Computed values

* HfAlIr2 (No. 225): AM05 calculated E_gap 0.00 eV
* Cd3HgTe4 (No. 160): HSE06 hybrid DFT calculated E_gap 0.94 eV; vs experiment: Cd0.75Hg0.25Te (alloy, F-43m): optical gap = 1.03 eV (film, electrodeposited, annealed at 300 C, optical absorption)
* K4Li2AlGaP4 (No. 23), under 6 GPa: DFT-LDA calculated E_gap 1.72 eV
* BaCaMnO4 (I4mm): PBEsol+DMFT calculated E_gap 1.32 eV
* Ca4MgCdP2As2 (No. 8): r²SCANh calculated E_gap 2.18 eV
* YGaN2 (P3m1): GW (G0W0 from PBE) calculated E_gap 2.12 eV
* SrSbO3 (No. 12): HSE06 hybrid DFT calculated E_gap 1.93 eV
* ScAg2O4 (No. 88), -1.5% uniaxial deformation along [001]: r2SCAN meta-GGA calculated E_gap 0.00 eV
* Rb4Te3Se (Pm), -3% biaxial strain in the (001) plane: DFT (PBEsol) calculated E_gap 0.70 eV
* PdTa2O6 (P42/mnm), on the lattice of NiTa2O6: PBEsol+DMFT calculated E_gap 1.45 eV
* zinc telluride (No. 186), under biaxial strain of +1% in the (0001) plane: HSE06@PBE calculated E_gap 2.03 eV; vs experiment: unstrained ZnTe (F-43m): band gap = 2.26 eV (bulk)
* LaAlTeSe (No. 6), -2.25% uniaxial deformation along [010]: r2SCAN meta-GGA calculated E_gap 0.46 eV
* PtCu3 (No. 221), under uniaxial strain of +3% in the [110] direction, other dimensions fixed: HSE06 hybrid DFT calculated E_gap 0.00 eV; vs experiment: unstrained PtCu3 (ordered L1_2, Pm-3m): band gap = 0 eV (metallic, no gap)
* Heusler MnCo2Ge, under biaxial strain of +0.8% in the (001) plane: PBEsol+DMFT calculated E_gap 0.00 eV; vs experiment: unstrained MnCo2Ge (L21 Heusler, Fm-3m): band gap = 0 eV (metallic, no gap)
* carbon diselenide (No. 136): LAK calculated E_gap 2.38 eV
* Mg6SnSiNF (No. 216), -0.8% uniaxial deformation along [111]: vdW-DF3-opt1 calculated E_gap 0.00 eV
* BiAs2InSe2Te4 (No. 6), under biaxial strain of -1.5% in the (001) plane: HSE06 hybrid DFT calculated E_gap 0.46 eV
* TiSn3S7Se (No. 160), +2% uniaxial deformation along [0001]: HSE06 hybrid DFT (remark: doubtful: the k-points may have missed a band edge, or a crossing of bands) calculated E_gap 1.31 eV
* Ba5BiPO2 (No. 8): PBEsol+D3(BJ) calculated E_gap 1.18 eV
* C11H7N (No. 4), under 3 GPa: HSE06+D3 calculated E_gap 3.20 eV
* MgSc5Ni3Ag3 (No. 44): HSE06 hybrid DFT calculated E_gap 0.00 eV
* CaPdSn6 (No. 123): WC calculated E_gap 0.00 eV
* CaTiPb2O6 (No. 216): DFT (PBEsol) calculated E_gap 1.99 eV
* SrLi2S2 (No. 141): evGW@r²SCAN calculated E_gap 5.18 eV